Calculated properties

ordered RhIn0.75Ga0.25 (P4/mmm) by r2SCAN+rVV10 -> average volume per atom 15.5 Å3/atom
CdCu2SiSe2S2 (C2) by HSE06 -> average volume per atom 21.0 Å3/atom
GaZn2O2N (Cmc21) by r2SCANh -> average volume per atom 11.6 Å3/atom
FeIr2 (Immm) by r2SCAN -> average volume per atom 13.6 Å3/atom
Ca3Cu4Zn4 (Immm) by r2SCAN -> average volume per atom 18.4 Å3/atom
Si2Se (Cmce) by r2SCAN -> average volume per atom 21.2 Å3/atom
BeTa2 (I4/mcm) by r2SCAN -> average volume per atom 14.8 Å3/atom
Co4Nb9Ge (I4/mcm) by r2SCAN -> average volume per atom 15.6 Å3/atom
FeSi (Pm-3m) by r2SCAN -> average volume per atom 10.1 Å3/atom
Bi2BaCs (C2/m) by r2SCAN -> average volume per atom 47.1 Å3/atom
NaCu6ScO8 (Pm-3) by r2SCAN+U -> average volume per atom 10.3 Å3/atom
WC-type TaN by r2SCAN -> average volume per atom 10.8 Å3/atom [experimental value: volume = 10.78 Å³/atom (diffraction)]
Ca2GeV2O8 (C2/m) by r2SCAN+U -> average volume per atom 11.8 Å3/atom
AlLiSe2 (I-42d) by r2SCAN+rVV10 -> average volume per atom 22.9 Å3/atom
Li2HgPb (Fm-3m) by r2SCAN+rVV10 -> average volume per atom 19.2 Å3/atom
α-AlLuB4 by r2SCAN -> average volume per atom 9.8 Å3/atom [experimental value: volume = 9.80 Å³/atom (diffraction)]
Ga5CuS8 (C2) by r2SCAN -> average volume per atom 20.7 Å3/atom
Ni4Zr3As4 (Pm) by r2SCAN -> average volume per atom 16.1 Å3/atom
Mg4Ga2N (I41/amd) by r2SCAN -> average volume per atom 16.0 Å3/atom
Sr2MgB2O6 (C2/m) by HSE06+D3 -> average volume per atom 11.0 Å3/atom [experimental value: volume = 11.35 Å³/atom (113 K, diffraction)]
InMgLi (P3m1) by r2SCAN -> average volume per atom 20.7 Å3/atom
Pb3O2Se (Cmcm) by r2SCAN -> average volume per atom 24.8 Å3/atom
Hf2ZrSb (Cmcm) by r2SCAN -> average volume per atom 22.5 Å3/atom
YCBr (C2/m) by optB86b-vdW -> average volume per atom 21.5 Å3/atom
Cu2BeSiS4 (I-4) by r2SCAN+rVV10 -> average volume per atom 16.4 Å3/atom
MoK2O4 (C2/m) by r2SCAN+rVV10 -> average volume per atom 17.6 Å3/atom [experimental value: volume = 18.21 Å³/atom (diffraction)]
GaZn3AgS5 (P1) by HSE06 -> average volume per atom 20.7 Å3/atom
SnPd (Pnma) by r2SCAN -> average volume per atom 19.5 Å3/atom [experimental value: volume = 18.74 Å³/atom (diffraction)]
Re3Mo (Fm-3m) by r2SCAN -> average volume per atom 15.0 Å3/atom
Ti5Te4 (I4/m) by PBEsol -> average volume per atom 20.6 Å3/atom [experimental value: volume = 21.65 Å³/atom (diffraction)]
Ti8O2N3 (R-3m) by r2SCAN -> average volume per atom 11.4 Å3/atom
YCu6O8Cl (Fm-3m) by r2SCAN -> average volume per atom 12.1 Å3/atom